Simulation summary

formula	space group	system	theory	remark	result	expt.
ScGa₂BP₄	Pm, no. 6	at a pressure of 4 GPa	PBE	-	directional harmonic mean hole mass ⟨1/m_h*⟩⁻¹ 0.640 mₑ	-
LiPF₆	R3̄, no. 148	-	PBE	-	length of lattice vector a 5.066 Å; cell length c 12.82 Å; theoretical density 2.656 g/cc; average nearest-neighbor distance 1.688 Å; shortest P–X distance (X in the first shell) 1.633 Å; distance from phosphorus to the furthest atom in its first coordination sphere 1.633 Å	a = 4.932, c = 12.658 Å (single crystal, single-crystal XRD), density 2.84 g/cm³
Sn2Ti2S7Se	P3m1	-	PBE+D3(BJ)	-	formation enthalpy -0.72 eV atom⁻¹	-
Y3TaO7	C2221	+2% uniaxial strain along [010]	r²SCAN	-	effective mass of electrons 1.16 mₑ	-
AlBN₂	P3̄m1, no. 164	at a pressure of 3 GPa	revPBE+D3(BJ)	-	directional harmonic mean hole mass ⟨1/m_h*⟩⁻¹ 2.331 mₑ	-
WVO₄	Cmmm, no. 65	uniaxial [100] strain of -1.2%	PBE	-	net spin moment 0.36 μB per atom	-
ZrHf3O8	Cmmm	+1.8% shear strain between [001] and [100]	PBE	-	directional harmonic mean hole mass ⟨1/m_h*⟩⁻¹ 2.099 mₑ; strain energy 1.320 meV atom⁻¹; shear stress 1.829 GPa	-
Y2ScAlN4	P4mm	-	PBEsol	-	theoretical density 5.124 g/cc; average nearest-neighbor distance 2.122 Å; length of lattice vector a 3.308 Å; cell length c 9.055 Å; ⟨d_NN⟩ (Al site, 6-fold coordination) 2.235 Å	-
Li₇NbO₆	R3, no. 146	ε_biax = +2% in the (0001) plane, all other strains zero	PBEsol	-	directional harmonic mean hole mass ⟨1/m_h*⟩⁻¹ 1.204 mₑ; strain energy 4.800 meV atom⁻¹; average in-plane stress (tensile positive) 4.022 GPa	-
Cd3MgS3Se	R3m	-	PET-OMAD-S (machine-learned potential)	-	K_0 57 GPa	-
tetragonal BaO₂	-	-	PBEsol	without LO-TO splitting	highest phonon wavenumber at q = 0 (without LO–TO splitting) 919 1/cm	highest zone-centre phonon 843 cm⁻¹ (powder, Raman)
FeRu	P4/mmm, no. 123	uniaxial [100] strain of +0.5%	PBEsol	doubtful	V/N 11.7 Å³/atom	-
PbSnF₄	C222₁, no. 20	-2% (010) biaxial strain	HSE06@PBE	-	calculated E_gap 4.06 eV	unstrained PbSnF4 (fluorite, Fm-3m): band gap 3.5 eV (quenched to room temperature)
ordered Ga₀.₅ScAl₀.₅BN₃	Cm, no. 8	ε = +2% along [100], all other strain components zero	PET-MAD-S 1.6 (machine-learned potential)	-	strain energy 3.301 meV atom⁻¹; σ_uniaxial (tensile > 0) 5.028 GPa	-
wurtzite ZnO	P63mc	-2% uniaxial strain along [1-100]	Tersoff (force field)	-	V/N 11.8 Å³/atom	unstrained ZnO (P63mc): volume 11.90 Å³/atom (298 K, diffraction)
Au₇Ag₃Sn₂Bi₃	P3m1, no. 156	-	PET-OMAD-S (machine-learned potential)	-	formation enthalpy 0.04 eV atom⁻¹	-
rock-salt SrS	-	at a pressure of 3 GPa	PBEsol	-	V/N 25.3 Å³/atom	SrS (Fm-3m) at ambient pressure: volume 27.27 Å³/atom (diffraction)
ordered In₀.₁₂₅Ga₀.₆₂₅Sc₀.₂₅N	P4̄2m, no. 111	-	PBEsol	without LO-TO splitting	highest phonon wavenumber at q = 0 (without LO–TO splitting) 692 1/cm	-
ordered Zr₀.₅Ti₀.₅SnS₄	P2/m, no. 10	+0.8% (001) biaxial strain	PBE+D3(BJ)	-	length of lattice vector a 6.379 Å; length of lattice vector b 3.613 Å; cell length c 11.22 Å; theoretical density 4.064 g/cc; average nearest-neighbor distance 2.518 Å; shortest S–X distance (X in the first shell) 2.461 Å	-
AgCdSb	F4̄3m, no. 216	-	PET-OMat-S (machine-learned potential)	without LO-TO splitting	highest phonon wavenumber at q = 0 (without LO–TO splitting) 120 1/cm	-
ordered Cd₀.₅Zn₀.₅Se₀.₅Te₀.₅	Pm, no. 6	ε_biax = +2% in the (001) plane, all other strains zero	Stillinger-Weber (force field)	-	strain energy 8.739 meV atom⁻¹; average in-plane stress (tensile positive) 2.419 GPa	-
TiPtSi	F-43m	-2.4% biaxial strain in the (001) plane	PBE0	-	calculated E_gap 2.19 eV	-
ordered In₀.₂₅Ga₀.₇₅Se₀.₅S₀.₅	P3m1, no. 156	+3% (0001) biaxial strain	PET-OMat-S+D3(BJ) (machine-learned potential)	-	V/N 25.2 Å³/atom	-
HfSSe	P2/m	-3% biaxial strain in the (100) plane	LDA	-	calculated E_gap 0.00 eV	-